Computed values

[r²SCAN+rVV10] MgTi4N5 (Immm): volume = 9.5 Å³ per atom
[r2SCAN] Ca2LaCu4Si4 (Immm), neutral Cu-on-Si antisite (3-fold site), 33-atom cell, from the pure elements: formation energy = 1.37 eV
[PBEsol] beta-tridymite SiO2: mean electron effective mass = 0.59 electron masses [experiment: SiO2 (amorphous): electron mass = 0.5 m_e (film, tunnelling effective mass, thermally grown thin oxide, Fowler-Nordheim tunnelling)]
[r²SCAN+rVV10] Hf3Ge2 (P4/mbm): density of states within about 0.4 eV of the Fermi level = 0.603 states/eV per atom
[MACE-MPA-0 (machine-learned potential)] V3Mo5N8 (P2/m), neutral Mo vacancy (site 1 of 4), 32-atom supercell, referenced to the pure elements: formation energy = 1.39 eV
[PBEsol] Co2Al3Si (Fd-3m): density of states within about 0.4 eV of the Fermi level = 0.342 states/eV per atom, shear modulus (Hill average) = 101.1 GPa, Young's modulus (Hill average) = 251.0 GPa, elastic constant C11 = 308.9 GPa, elastic constant C12 = 88.69 GPa, elastic constant C44 = 95.47 GPa
[PBEsol] LaYO3 (P6/mmm): calculated band gap = 1.76 eV
[r2SCAN] Ca2Pd6As3 (P-62m), (10-10) surface, 18.9 Å film: work function = 3.74 eV
[PET-OMat-S (machine-learned potential)] beta′-Mg9Si5, Pb-on-Mg substitution (4-fold site), 1 out of 18: substitution energy = 1.17 eV
[r2SCAN] CrCu8 (110) surface (I4/mmm), 10.8 Å thick: density of states within about 0.2 eV of the Fermi level = 0.352 states/eV per atom, spin polarisation near the Fermi level = -3.70 %
[r2SCAN] BaAg8Te6 (R-3), neutral Ag vacancy (7-fold site), 30-atom supercell: density of states within about 0.4 eV of the Fermi level = 0.577 states/eV per atom
[r²SCAN+rVV10] Y2NiN2 (I4/mmm), (001) surface, 11.9 Å film: surface energy = 1.85 J/m²
[MS2] CdSe, (10-10) film, about 11 Å thick: electron affinity = 4.37 eV
[HSE06] W3Al8 (100) surface (C2/m), 13.4 Å thick (remark: doubtful: it includes the strain energy of another functional's geometry): surface energy = 2.63 J/m²
[HSE06] YbCuSb2, thin (100)-oriented layer, about 13 Å thick, with yttrium in place of the outermost ytterbium: calculated band gap = 0.00 eV
[optB86b-vdW] SrGeP2O8 (C2/m), Pb-on-Ge substitution, 1 out of 4 (remark: doubtful: it includes the strain energy of another functional's geometry): substitution energy = 2.72 eV
[r²SCAN+SOC] ScZr4N (P-1), neutral H interstitial, 36-atom cell, from the pure elements (remark: doubtful: it includes the strain energy of another functional's geometry): formation energy = -1.05 eV
[BEEF-vdW] Nb3In (Pm-3n), Ti-on-Nb substitution, 1 out of 24 (remark: doubtful: it includes the strain energy of another functional's geometry): substitution energy = -0.19 eV
[HSE06] Cd3ZnS3Te (P1): calculated widest gap near the Fermi level = 1.446 eV, calculated gap between filled and empty levels = 1.446 eV
[LAK] β-Li3PO4 (Pmn2_1), N-on-O substitution (site 3 of 3), 1 out of 16: calculated widest gap near the Fermi level = 3.865 eV, calculated gap between filled and empty levels = 1.801 eV [experiment: undoped Li3PO4 (Pnma): optical gap = 8.16 eV (single crystal, 293 K, optical absorption edge at K = 100 cm-1)]
[r2SCAN] SrIn2P2 (R-3m), (11-20) surface, 8.2 Å film: surface energy = 0.78 J/m²
[r2SCAN] Cd5Se3Te2 (010) surface (R3m), 8.8 Å thick: calculated band gap = 1.74 eV [experiment: CdSe0.6Te0.4 (hexagonal, P63mc): band gap = 1.55 eV (film, optical absorption)]
[PET-OMAD-S (machine-learned potential)] Cs2Hg3Ge2S8 (P-1): formation energy = -0.58 eV per atom
[HSE06] FeCo5Al4 (110) surface (P4/mmm), 4.0 Å thick: net magnetic moment = 1.18 μB per atom